crystal  space group  functional  remark  result  measured
Ni3Al7  Im-3m  PBEsol, at 300 K with vibrations  -  volume at 300 K with vibrations by PBEsol 14.54 Å³ per atom  -
orthorhombic Lu₃O₄I  Cmcm  GGA-PBE  -  volume 15.9 Å³ per atom  -
rhombohedral SnSe₂  R3̄m  HSE  -  theoretical band gap 0.96 eV  SnSe2 (P-3m1): band gap = 1.2 eV (300 K, optical absorption)
hexagonal NaNb₃Se₆  P6̄2m  r²SCAN  the magnetic order is undecided  largest atomic moment 0.40 μB; magnetisation 0.00 T; size of the spin polarisation at Fermi level 0.0 %; lead of parallel spins over the best other order -1 meV per magnetic atom  -
orthorhombic BaSi₆N₈  Imm2  r²SCAN  -  magnetic moment 0.00 μB per atom  -
orthorhombic LiCuSe  Pnma  HSE  -  theoretical band gap 1.94 eV  -
Li2Mg(CO3)2  P-1  HSE  -  theoretical least direct gap 7.50 eV  -
tetragonal K₂LiLaBi₂  P4̄m2  r²SCAN  -  theoretical band gap 1.32 eV  -
monoclinic Fr₇Fe₂Cl₁₁  C2/m  r²SCAN+U+rVV10  -  density 5.17 g/cm³; energy above competing phases 43 meV/atom  -
NaSrAs  P-62m  GGA-PBE  -  magnetic moment 0.00 μB per atom  -
NaBF4  I-42m  HSE  -  theoretical band gap 10.11 eV  -
hexagonal SrAgP  P6₃/mmc  r²SCAN  -  electronic permittivity by r2SCAN 11.05  -